First-principles data

According to PBE+D3(BJ), rhombohedral NaTlO₂ (R3̄m) has a computed Eg (direct) of 0.695 eV.
At the LDA level, tetragonal Sn₂HfRuO₆ (I4/m) (remark: doubtful: it includes the strain energy of another functional's geometry) shows an E_f of -2.09 eV/atom.
At the GGA-PBE level, tetragonal ZrSiS (zirconium silicon sulfide) (P4/nmm) shows an elastic tensor component C44 of 84.88 GPa, a Hill-averaged Poisson ratio of 0.223, a polycrystalline longitudinal sound velocity of 7.011 km s⁻¹, an isotropic aggregate VS of 4.188 km s⁻¹ and an elastic Debye temperature θD of 535.4 K.
At the HSE06 level, a two-dimensional (2D) nanosheet of BiSbSe₃ (+2% in-plane biaxial strain) shows a computed electronic band gap of 0.98 eV.
At the GGA-PBE level, triclinic ordered Hf₀.₇₅Zr₀.₂₅O₂ (P1̄) (remark: doubtful) shows an orientationally averaged effective hole mass (harmonic average) of 1.262 m_e.
At the PBE+D3(BJ) level, trigonal Sc₃B₅N₈ (P3m1) (lattice fixed to that of Al₃B₅N₈) shows a mean nearest-neighbor separation of 1.702 Å and an average Sc-site bond length (first coordination sphere) of 2.046 Å.
According to PET-MAD-S 1.6 (machine-learned potential), CsCl-type CdAg has an E_f of -0.07 eV/atom. As measured, it has a formation enthalpy of -18 kJ/mol.
At the RPBE+D3 level, CsPbF3 (Pm-3m) (on the lattice of CsCaF3) shows an effective mass of electrons of 0.32 m_e.
According to HSE06@PBE, trigonal ordered Cd₀.₅Zn₀.₅S (P3m1) (+1% biaxial (0001) strain at constant perpendicular cell length) has a computed electronic band gap of 2.34 eV.
At the GGA-PBE level, monoclinic In₃Li₅O₄ (Pm) shows an orientationally averaged effective hole mass (harmonic average) of 0.692 m_e.
According to LDA, monoclinic ordered Ti₀.₅Zr₀.₅Te₂ (P2/m) (external pressure of 4 GPa) has a volume of 24.6 Å³ per atom.
At the PET-OMat-S (machine-learned potential) level, tetragonal Cs₂AuGaI₆ (P4/mmm) shows a volume of 40.6 Å³ per atom.
According to GGA-PBE, hexagonal SiSbAsO₇ (P6₃) (+2.4% biaxial (112̄0) strain at constant perpendicular cell length) has an effective mass of electrons of 0.51 m_e.
At the HSE06@PBE level, MgCdGe2O4 (P4mm) shows a computed Eg (direct) of 1.881 eV.
According to MACE-MPA-0 (machine-learned potential), trigonal MnFe₂CoGe₂ (P3m1) has a lowest q = 0 optical phonon frequency ν_opt (minus sign if imaginary) of 123.5 1/cm.
At the HSE06@PBE level, orthorhombic Nb₂O₅ (niobium pentoxide) (Pmm2) shows a computed Eg (direct) of 3.951 eV. Measurements on Nb2O5 (orthorhombic, Pbam) find a band gap of 3.5 eV.
At the r²SCAN level, Co3Ni2Si10 (C2/m) (+1% uniaxial strain along [001]) shows a volume of 12.7 Å³ per atom.
According to SevenNet-l3i5 (machine-learned potential), cubic Ag₃Bi (Pm3̄m) has a polycrystalline longitudinal sound velocity of 2.691 km s⁻¹, an isotropic aggregate VS of 0.931 km s⁻¹ and an elastic Debye temperature θD of 113.9 K.
According to PET-OMAD-S (machine-learned potential), trigonal TaWCO (P3m1) has an elastic tensor component C11 of 272.5 GPa, an elastic tensor component C12 of 176.3 GPa, an elastic tensor component C13 of 224.9 GPa, an elastic tensor component C33 of 481.2 GPa and an elastic tensor component C44 of -26.02 GPa.
According to SevenNet-0 (machine-learned potential), La2MnTi3O10 (I-4m2) has a K0 of 131 GPa.
According to PET-OMat-S+D3(BJ) (machine-learned potential), tetragonal AlAsS₂Se₂ (P4̄) (ε_[110] = -2%, uniaxial) has a volume of 26.0 Å³ per atom.
According to rev-vdW-DF2, SrBr2 (P42/mnm) (remark: without LO-TO splitting) has a highest Γ-point phonon frequency of 148 1/cm.
At the PW91 level, orthorhombic W₂CoNi (Pmmm) (under biaxial strain of +2.25% in the (001) plane) shows a DOS near EF (about ±0.2 eV) of 0.764 states/eV per atom and a ⟨vF⟩ of 3.610 10⁵ m/s.
According to PW91+SOC, WC-type VN (P-6m2) (remark: doubtful) has a DOS near EF (about ±0.2 eV) of 0.160 states/eV per atom.
At the LDA level, orthorhombic ordered Mg₀.₅Zn₀.₅O (Pmmn) shows an E_f of -2.20 eV/atom.
At the GGA-PBEsol level, trigonal Ga₃P₂As (P3m1) shows an E_f of -0.37 eV/atom.
At the PBE+U level, orthorhombic HfNbTi₂O₈ (Cmm2) (+4.5% shear deformation between [100] and [001]) (remark: doubtful) shows a DOS near EF (about ±0.4 eV) of 0.358 states/eV per atom.
According to LDA, rhombohedral ordered HgS₀.₅Se₀.₅ (R3̄m) has a lowest q = 0 optical phonon frequency ν_opt (minus sign if imaginary) of -46.03 1/cm.
According to GGA-PBE, BaSrTi2O6 (Amm2) has an effective mass of electrons of 0.76 m_e.
According to GGA-PBE, ZrSiC2 (P63mc) (+1.5% biaxial strain in the (0001) plane, other dimensions held) has a mean nearest-neighbor separation of 1.998 Å, a minimum first-shell distance around Si of 1.913 Å and a distance from Si to its farthest first-shell neighbor of 2.025 Å.
According to PET-MAD-S 1.6 (machine-learned potential), rutile germanium dioxide (under biaxial strain of -0.5% in the (001) plane) has a volume of 9.2 Å³ per atom. In experiments on unstrained GeO2 (P42/mnm), the volume is 9.23 Å³/atom (diffraction).
At the GGA-PBEsol level, WC-type niobium nitride (remark: without LO-TO splitting) shows a highest Γ-point phonon frequency of 548 1/cm.